[HSE06] Fr3ScF6 (space group I4/m): calculated band gap = 7.67 eV
[PBEsol] LaYV2O8 (space group I-4): calculated band gap = 2.81 eV
[HISS+SOC] LaPtGa2Al (space group Imm2): calculated band gap = 0.00 eV
[HSEsol+SOC] SnPbSi (space group P-3m1), on the lattice of SnGeSi: calculated band gap = 0.00 eV
[LDA (VWN)] CsKSeS (space group P3m1): calculated band gap = 0.97 eV
[PBEsol] ferric niobate (FeNbO4) (space group Pnc2), at the lattice parameters of ScNbO4: calculated band gap = 0.44 eV [experiment: unstrained FeNbO4 (phase not stated): optical gap 2.05 eV (indirect, photoelectrolysis quantum efficiency)]
[PBEsol+DMFT] Mg5TiAl2 (space group C222): calculated band gap = 0.00 eV
[r2SCAN] Ta2Pd (space group I4/mcm): calculated band gap = 0.00 eV
[HISS] Zn2Al (space group C2/m), at the lattice parameters of Au2Al (remark: doubtful: it relaxed to a cell whose proportions differ from the given one's by over 8%): calculated band gap = 0.00 eV
[PBEsol+DMFT] Ti6N2O (space group P-31m): calculated band gap = 0.00 eV
[HSE06] Ca2Pd3Ga (space group R-3m): calculated band gap = 0.00 eV
[HSE06] HfIrCu2 (space group P4/mmm), at the lattice parameters of HfIrRh2: calculated band gap = 0.00 eV
[HSE06+D3] GaBrCl2 (space group P1): calculated band gap = 4.47 eV
[PBEsol] SnSi5 (space group Imm2), on the lattice of GeSi5 (remark: doubtful: the gap is so narrow that the bands may be crossed or inverted): calculated band gap = 0.05 eV
[TASK] Ca3NF3 (space group Pm-3m): calculated band gap = 3.71 eV
[HSE06] AgTaCl6 (space group R-3), +0.75% equibiaxial strain in (0001): calculated band gap = 3.37 eV
[WC] rutile-type zirconium(IV) oxide, +3% biaxial strain parallel to (001), zero out-of-plane strain: calculated band gap = 3.38 eV [experiment: unstrained ZrO2 (P21/c): band gap 5.5 eV]
[DD-r²SCANH] LuInGa2N4 (space group I-4): calculated band gap = 2.92 eV
[HISS+SOC] BiAsSeTe2 (space group R-3m), at the lattice parameters of BiSbSeTe2: calculated band gap = 0.30 eV
[HSE06] AgAlS2 (space group P-4m2): calculated band gap = 2.72 eV [experiment: AgAlS2 (I-42d): band gap 3.19 eV (the energy of the direct band-edge exciton, at 300 K, by thermoreflectance spectroscopy, on a single crystal)]
[r2SCAN] cadmium carbodiimide (CdCN2) (space group C2/m): calculated band gap = 2.77 eV
[PBEsol0] InGa2As2Sb (space group P3m1) (remark: doubtful): calculated band gap = 0.23 eV
[HSE06] Mg2HgZn2Te5 (space group R3m): calculated band gap = 1.43 eV
[r2SCAN] V2MoO8 (space group Cmm2), -1% equibiaxial strain in (001) (remark: doubtful: two programs disagree under PBEsol): calculated band gap = 1.41 eV